First-principles data

Task: estimate the GGA-PBEsol result for SnMn3 (#139) (+3.6% (001) biaxial strain).
Answer: volume 14.1 A^3/atom
In experiments on unstrained SnMn3 (P63/mmc), the volume is 15.77 Å³/atom (diffraction).

Task: estimate the GW (G0W0@PBE) result for gallium monophosphide.
Answer: theoretical Eg^dir 2.791 eV
When GaP (F-43m) is measured, the smallest direct gap is 2.78 eV (zincblende, 300 K).

Task: estimate the GGA-PBE result for Pb6S3SeTe2 (#12) (uniaxially strained by +1.6% along [100]).
Answer: a-axis lattice constant 14.84 Å, b-axis lattice constant 4.374 Å, lattice parameter c 12.47 Å, density 7.624 g/cm³, nearest-neighbor distance averaged over all atoms 3.060 Å and shortest Te–neighbor distance in the first coordination shell 3.226 Å

Task: estimate the PBE+U result for AlFeLa2O6 (#225) (under 6 GPa pressure).
Answer: maximum spin magnetic moment on a single atom 4.304 μ_B

Q: What does r2SCAN meta-GGA give for Y2OTe2 (#187) (uniaxially strained by +1% along [0001])?
A: The theoretical bandgap is 0.82 eV.

Task: estimate the r2SCAN meta-GGA result for CrRb3Br6 (#139).
Answer: net magnetization 0.30 μB per atom

Task: estimate the MACE-MPA-0 (machine-learned potential) result for Ru4Mn (#166).
Answer: G_VRH 154.3 GPa, aggregate Young's modulus Y (VRH) 380.6 GPa, C11 471.5 GPa, C12 123.3 GPa, C13 115.6 GPa and C33 489.2 GPa

Task: estimate the PBE+D3(BJ) result for ordered In2S1.5Te1.5 (#8) (-1% (100) biaxial strain).
Answer: a-axis lattice constant 19.28 Å, b-axis lattice constant 3.994 Å, lattice parameter c 6.949 Å, density 5.875 g/cm³, nearest-neighbor distance averaged over all atoms 2.612 Å and shortest S–neighbor distance in the first coordination shell 2.466 Å

Task: estimate the PBE0@PBE result for antifluorite Na2S (Fm-3m) (+1% biaxial strain in the (001) plane, other dimensions held).
Answer: theoretical Eg^dir 4.002 eV

Task: estimate the GGA-PBEsol result for Ti3VO8 (Immm).
Answer: net magnetization 0.08 μB per atom

Task: estimate the PET-MAD-S 1.6 (machine-learned potential) result for Ni2KSe2 (#139) (+1% (001) biaxial strain).
Answer: lowest optical phonon frequency at Γ (imaginary shown as negative) -43.91 1/cm

Task: estimate the r2SCAN meta-GGA result for divanadium pentoxide (#139).
Answer: volume 15.2 A^3/atom
When V2O5 (Pmmn) is measured, the volume is 12.80 Å³/atom (292 K, diffraction).

Q: What does PET-OMat-S (machine-learned potential) give for 6H-carborundum (#186) (+1% (10-10) biaxial strain)?
A: The E_strain is 3.368 meV atom⁻¹ and the mean biaxial stress (tension positive) is 5.071 GPa.

Task: estimate the GGA-PBEsol result for a sheet of MoW2S6 (uniaxially strained in-plane by +1.6%, normal to a shortest lattice vector).
Answer: theoretical Eg^dir 1.784 eV

Task: estimate the GGA-PBE result for AlNb6Sb (#200).
Answer: a-axis lattice constant 5.248 Å, density 8.115 g/cm³ and nearest-neighbor distance averaged over all atoms 2.657 Å

Task: estimate the vdW-DF result for MoWSeTe3 (#156) (remark: doubtful: it includes the strain energy of another functional's geometry).
Answer: ΔEf -0.02 eV/atom